{"compound": "CaLaCrO4", "space_group": "Cmcm", "method": "PBE+U", "mean atomic volume [Å3/atom]": 13.1}
{"compound": "Sc2TaVO8", "space_group": "I-4", "system": "-3% biaxial strain in the (001) plane", "method": "DFT (PBEsol)", "remark": "doubtful", "directionally averaged hole effective mass (harmonic mean) [m_e]": 2.001}
{"compound": "ordered WSe0.5Te1.5", "system": "two-dimensional structure, ΔL/L_0 = +3% along the in-plane direction orthogonal to a shortest lattice vector, other dimensions clamped", "method": "Stillinger-Weber (force field)", "minimum optical phonon frequency ω_min at the Γ point (imaginary modes negative) [cm^-1]": 90.17}
{"compound": "ordered GaAs0.6Sb0.4", "space_group": "R3m", "system": "(0001) plane strained biaxially by +1%", "method": "SevenNet-0 (machine-learned potential)", "mean atomic volume [Å3/atom]": 26.4}
{"compound": "GeSiN2O", "space_group": "P21", "system": "-1% uniaxial deformation along [010]", "method": "DFT (PBEsol)", "mean lateral strain ε_lat [%]": 0.182}
{"compound": "Sr3Al2Sn2", "space_group": "Immm", "system": "+1.5% biaxial strain in the (001) plane", "method": "DFT (PBEsol)", "largest Sn–ligand distance in the first coordination shell [Å]": 2.729, "ε_zz (z normal to the (001) plane) [%]": -0.710}
{"compound": "SnCP2H5I3", "space_group": "Amm2", "method": "LAK", "remark": "doubtful: it includes the strain energy of another functional's geometry", "ΔH_f [eV atom⁻¹]": -0.06}
{"compound": "Zr3C2", "space_group": "R3m", "method": "DFT (PBE)", "a [Å]": 3.348, "length of lattice vector c [Å]": 24.40, "calculated density [g cm⁻³]": 6.261, "mean nearest-neighbour distance [Å]": 2.279}
{"compound": "SrCaHf2O6", "space_group": "Fm-3m", "method": "LDA+U", "calculated direct band gap [eV]": 3.652}
{"compound": "ZrSn3C4", "space_group": "P-43m", "system": "+1% uniaxial deformation along [001]", "method": "SevenNet-0 (machine-learned potential)", "strain energy [meV per atom]": 0.587, "longitudinal stress in uniaxial tension (+) or compression (−) [GPa]": 1.150}
{"compound": "ordered NbW0.5Mo0.5Se4", "space_group": "Pmm2", "method": "GFN1-xTB (tight binding)", "mean atomic volume [Å3/atom]": 18.4}
{"compound": "CaAl2Si2", "space_group": "P-3m1", "method": "PET-OMat-S (machine-learned potential)", "ΔH_f [eV atom⁻¹]": -0.29}
{"compound": "LiAg3Ir2O6", "space_group": "C2/m", "system": "-3% strain along [010], no Poisson relaxation", "method": "r2SCAN meta-GGA", "net spin moment [μ_B/atom]": 0.17}
{"compound": "AuNiAl4", "space_group": "Cccm", "method": "DFT (PBE)", "remark": "doubtful: it includes the strain energy of another functional's geometry", "ΔH_f [eV atom⁻¹]": -0.35}
{"compound": "GdRu2Pb2", "space_group": "I4/mmm", "method": "r2SCAN meta-GGA", "net spin moment [μ_B/atom]": 1.43}
{"compound": "In3Te2S", "space_group": "I4/mmm", "method": "r2SCAN meta-GGA", "D(E) averaged from about 0.2 eV below to about 0.2 eV above E_F [states/eV per atom]": 0.419}
{"compound": "BiNbP2I2", "space_group": "P2/m", "method": "PBE+D3(BJ)", "ΔH_f [eV atom⁻¹]": -0.03}
{"compound": "A7 Sb", "system": "P = 2 GPa", "method": "DFT (PBEsol)", "ΔV/V [%]": -3.888}
{"compound": "InSc3O6", "space_group": "Cm", "system": "(010) in-plane biaxial strain of +3.6%, no out-of-plane cell relaxation", "method": "DFT (PBE)", "directionally averaged hole effective mass (harmonic mean) [m_e]": 3.612, "strain energy [meV per atom]": 31.10, "half-trace of the in-plane stress tensor (compression negative) [GPa]": 10.59}
{"compound": "Mn2ZrPbO6", "space_group": "R3", "method": "DFT (PBEsol)", "calculated density [g cm⁻³]": 7.142, "mean nearest-neighbour distance [Å]": 2.001, "a [Å]": 5.322, "length of lattice vector c [Å]": 14.34, "mean bond length between the Pb site and its 6 nearest neighbours [Å]": 2.521}
{"compound": "ordered Hg0.8Mg0.2Se0.2Te0.8", "space_group": "I-4", "method": "DFT (PBE)", "mean atomic volume [Å3/atom]": 35.0}
{"compound": "monoclinic K2SnCl6", "system": "(010) plane strained biaxially by +2.4%", "method": "DFT (PBEsol)", "mean atomic volume [Å3/atom]": 28.6, "experiment": "unstrained K2SnCl6 (P4/mnc): volume = 27.61 Å³/atom (diffraction)"}
{"compound": "OsIrS4", "space_group": "P2/m", "system": "at 1 GPa", "method": "rVV10", "mean atomic volume [Å3/atom]": 18.0}
{"compound": "ordered Mg0.5Cd0.5In2O4", "space_group": "F-43m", "system": "-3% strain along [110], no Poisson relaxation", "method": "DFT (PBEsol)", "CBM effective mass [m_e]": 0.21}